hexagonal AgIn2SbSn2 in No. 187
functional: PBE
remark: doubtful: the k-mesh, or the interpolation on it, may be too coarse
mean density of states in a window of roughly ±0.2 eV centred on EF: 0.386 states/eV per atom

rhombohedral Al5PSb4 in No. 160
functional: PBE
ΔEf: -0.21 eV per atom

triclinic BrMoTe4 in No. 2, under 2 GPa
functional: r2SCAN+rVV10
atomic volume: 28.5 A^3/atom

VZrCN in P4/mmm
functional: PBEsol
remark: doubtful
ΔEf: -0.91 eV per atom

cubic In3La in No. 221
functional: PBE
B0: 51 GPa

cubic indium nitride in No. 216, -2% isotropic strain within the (001) plane
functional: PBEsol
atomic volume: 15.2 A^3/atom
measured: unstrained InN (P63mc): volume = 15.39 Å³/atom (diffraction)

orthorhombic manganese disulfide in No. 58, under uniaxial strain of +0.75% in the [100] direction
functional: r²SCAN
magnetic moment per atom: 0.00 μ_B/atom

orthorhombic CdSeSnTe in No. 25
functional: PET-OMat-S (machine-learned potential)
B0: 24 GPa

orthorhombic CrN5Ti2Zr2 in No. 71, under uniaxial strain of +4.5% in the [100] direction
functional: PBEsol
largest Cr–ligand distance in the first coordination shell: 2.181 angstrom
average transverse strain: -1.071 %

orthorhombic HfO8Si2Sn in No. 47
functional: MACE-MPA-0 (machine-learned potential)
minimum optical phonon frequency ω_min at the Γ point (imaginary modes negative): -264.4 cm^-1

zinc-blende gallium phosphide in No. 216
functional: LDA
remark: without LO-TO splitting
highest-frequency Γ mode without LO–TO splitting: 373 cm^-1
measured: highest zone-centre phonon = 367 cm⁻¹ (zinc blende, Raman spectroscopy)

trigonal tungsten disulfide in No. 164
functional: PBEsol
remark: doubtful: it includes the strain energy of another functional's geometry
total energy per atom referenced to the 2H (trigonal prismatic) polymorph: 297.6 meV per atom